Compound & Symmetry & System & observed & Method & Remark & Result \\
\hline
CsCl-type ScRu & - & - & formation enthalpy -89 kJ/mol (give or take 0.023, by direct synthesis calorimetry) & optB88-vdW & - & E$_{f}$ -0.61 eV/atom \\
Li$_{2}$SO$_{4}$·H$_{2}$O & P2$_{1}$, monoclinic & - & formation enthalpy -1734 kJ/mol for Li2SO4(H2O) (monoclinic) & DFT-r2SCAN & - & E$_{f}$ -1.75 eV/atom \\
Rb(H2SeO3)(HSeO3) & P212121 & - & optical gap 4.84 eV (single crystal, 293 K, optical absorption edge) & PBE+D3 & - & calculated E$_{g}$ (direct) 4.21 eV \\
YPtSb & F-43m & on the r2SCAN structure & band gap 0.16 eV (high-temperature resistivity) & DD-RSH-CAM & without spin–orbit coupling, which may invert its bands & calculated E$_{gap}$ 0.66 eV \\
orthorhombic TbMnO$_{3}$ & - & - & - & PBE0 & the highest polar mode's & TO(Γ) frequency 591 cm⁻¹ \\
EuTiO$_{3}$ & Pm$\bar{3}$m, cubic & - & bulk modulus 180.9 GPa (cubic perovskite, powder, 300 K, high-pressure x-ray diffraction) & vdW-DF3-opt2 & - & bulk modulus B 189 GPa \\
Ca$_{2}$MgSi$_{2}$O$_{7}$ & P$\bar{4}$2$_{1}$m, tetragonal & - & C11 175 GPa (295 K, piezoelectric resonance), C13 66 GPa (295 K, piezoelectric resonance) & B3LYP & - & aggregate shear modulus 33.6 GPa; aggregate Young's modulus 89.7 GPa; Poisson's ratio of a randomly oriented polycrystal 0.334; second-order elastic constant C$_{11}$ 144 GPa; second-order elastic constant C$_{12}$ 92.3 GPa; second-order elastic constant C$_{13}$ 46.7 GPa \\
Na2Te & Fm-3m & - & volume 32.42 Å³/atom (diffraction) & DFT-r2SCAN & - & V/N 32.1 A^3/atom \\
tetragonal rutile SnO$_{2}$ & - & - & band gap 3.5 eV (n-type electrode) & r2SCANh & - & calculated E$_{g}$ (direct) 2.79 eV \\
BGO (Bi$_{4}$Ge$_{3}$O$_{12}$) & - & - & - & PBE+D3 & - & E$_{f}$ -1.52 eV/atom \\
B20 CoSi & P2$_{1}$3, cubic & - & C44 115.9 GPa (single crystal, 300 K) & r2SCAN+D3 & - & second-order elastic constant C$_{33}$ 440 GPa; second-order elastic constant C$_{44}$ 141 GPa; second-order elastic constant C$_{66}$ 141 GPa \\
kagome-staircase Ni$_{3}$V$_{2}$O$_{8}$ & - & - & volume 10.65 Å³/atom (diffraction) & PBEsol, at 300 K with vibrations, on the crystal relaxed again in that & - & V/N 10.4 A^3/atom \\